Simulation summary

PET-OMAD-S (machine-learned potential) predicts that rhombohedral Cd4STe3 (R3m) has a lowest ω_opt(Γ) (< 0 if imaginary) of 23.83 cm⁻¹.
MACE-MPA-0 (machine-learned potential) gives rhombohedral MnSiO3 (R-3) a volume of 10.0 Å³/atom. In the lab, MnSiO3 (P-1) shows a volume of 11.50 Å³/atom (diffraction).
BLYP gives orthorhombic La2Cu (Pnnm) a N(E) within ~0.4 eV of EF of 1.731 states/eV per atom.
SevenNet-l3i5 (machine-learned potential) gives hexagonal TiCu2 (P6/mmm) a Hill shear modulus of 34.98 GPa, an E_Hill of 96.66 GPa, an elastic stiffness c11 of 213.7 GPa, an elastic stiffness c12 of 135.1 GPa, an elastic stiffness c13 of 91.65 GPa and an elastic stiffness c33 of 178.0 GPa.
HSE06@PBE gives tetrarooseveltite (BiAsO4) a calculated smallest valence-to-conduction band gap at the same k-point of 4.357 eV.
SCAN predicts that trigonal BaMgHg2Al2 (P-3m1) has a formation energy per atom of -0.44 eV per atom.
rSCAN gives tetragonal BaMg2Ag2 (I4/mmm) (remark: doubtful: it includes the strain energy of another functional's geometry) a formation energy per atom of -0.21 eV per atom.
PBEsol+D3(BJ) predicts that Mg2CdZnS4 (R3m) has a volume of 17.2 Å³/atom.
MACE-MPA-0 (machine-learned potential) predicts that tetragonal Nb7Pt (P4/mmm) has an elastic stiffness c44 of 34.46 GPa, a Poisson's ratio (Voigt–Reuss–Hill average) of 0.388, a polycrystalline longitudinal elastic wave velocity vl of 5.202 km/s, a transverse sound velocity vt of the polycrystalline aggregate of 2.225 km/s and a Debye temperature from elastic constants of 286.6 K.
DFT-PBEsol gives cubic MgZrIrGa (F-43m) an electron effective mass m* of 1.45 m_0.
DFT-PBEsol predicts that MgSc2O (R3m) has a volume of 17.0 Å³/atom.
DFT-PBEsol predicts that monoclinic YNaO2 (C2/m) (remark: doubtful: it relaxed to a cell whose proportions differ from the given one's by over 8%) has a formation energy per atom of -2.85 eV per atom.
DFT-r2SCAN predicts that monoclinic CaZn2Ge2 (C2/m) (at the lattice parameters of SrZn2Ge2) has a N(E) within ~0.2 eV of EF of 0.107 states/eV per atom and a product of resistivity and electron mean free path, averaged over directions of 93.97 10⁻¹⁶ Ω m².
DFT-r2SCAN gives MgCdZn2S4 (Cm) (+0.8% biaxial strain in the (001) plane) a total energy per atom referenced to zero strain of 0.762 meV/atom and a mean in-plane normal stress in the tension-positive convention of 0.699 GPa.
DFT-HSE06 predicts that NaOsF6 (R-3m) (remark: doubtful: two programs disagree under PBEsol) has a ⟨dNN⟩ (Na site, 12-fold coordination) of 2.849 angstrom.
DFT-r2SCAN gives cubic ScTiMo4 (F-43m) (at the lattice parameters of ScHfMo4) an electron-phonon resistivity at 300 K of 20.5 micro-ohm cm.